Computed values

[optB86b-vdW] zircon-type BNbO4, neutral V_{B}, supercell of 36 atoms (remark: doubtful: the moment doesn't fit the electron count, so bands are partly filled on this k-mesh): computed largest spacing between adjacent energy levels near the Fermi level = 2.396 eV, computed HOMO-LUMO gap = 0.000 eV
[PW91] Pb5 S1 Se4(110) slab in I4/mmm, 12.1 Å thick layer: electron affinity (EA) = 3.39 eV
[DFT (PBE)] NaInSi2O6 pyroxene: ΔE_f = -2.39 eV atom⁻¹
[PBE+D3(BJ)] Mo1 Re1 S4 in Pm: mean atomic volume = 17.0 A^3/atom
[DFT (PBE)] C2 Nb1 Si1(11-20) slab in P6_3mc, 4.8 Å thick layer: avg. NN distance r_NN = 1.884 Å, height difference between the highest and lowest nuclei in the film = 3.325 Å, minimum atomic pair distance r_min = 1.798 Å
[GLLB-SC] Ge2SSe in P21/m: electron effective mass m* = 0.28 m₀
[rev-vdW-DF2] S2 W1 in P6_3/mmc, sheet, layer number N = 1: IP = 5.88 eV; vs experimental value: S2 W1 (R3m): ionisation energy 5.74 eV (film, 1 layer)
[PBE+rVV10L] Al4 S2 Se1 Te1 in P3m1, Sn_{Al} (site 3 of 4), 1-in-16 replacement (remark: doubtful): total spin moment m_s of the cell = 0.001 μ_B, largest atomic spin magnetic moment = 0.000 μ_B
[DFT (PBE)] Al5PAs2Sb2 in Cm, neutral Sb-on-Al antisite (next to 3 As and 1 Sb), 30-atom cell: mean radial displacement of the defect's first coordination shell (positive outward) = 0.282 Å, greatest distance moved by any host atom = 0.296 Å
[DFT (PBEsol)] chalcopyrite CdGeAs2(110) slab, 6.3 Å thick layer: IP = 5.10 eV
[MACE-MPA-0 (machine-learned potential)] LiBaP in P31m, C substituting for P (next to 3 Ba and 6 Li), 1 in 9: substitution energy E_sub = 4.22 eV
[DFT (PBE)] Se3 Si1 Zn1(11-20) slab in R3c, 12.9 Å thick layer (remark: doubtful: the cells may differ in a second way, such as a distortion that only some of them made, so their differences needn't come from the stated change): electron affinity (EA) = 3.94 eV
[HSE06@PBE] Hf1 O4 Zr1(010) slab in Pmmn, 3.6 Å thick layer: IP = 7.41 eV
[DFT (PBEsol)] brookite (TiO2): computed direct band gap = 2.361 eV; vs experimental value: band gap 3.0 eV (brookite)
[DFT (PBEsol)] Ag3 Cu1 O2 in R-3m: ΔE_f = -0.18 eV atom⁻¹
[DFT (PBEsol)] KBiS2, (11-20) film, about 10 Å thick, with Rb for the outermost K: avg. NN distance r_NN = 2.808 Å, thickness t measured between outermost atomic centres = 9.004 Å, substituent–host nearest-neighbor distance in the film = 3.286 Å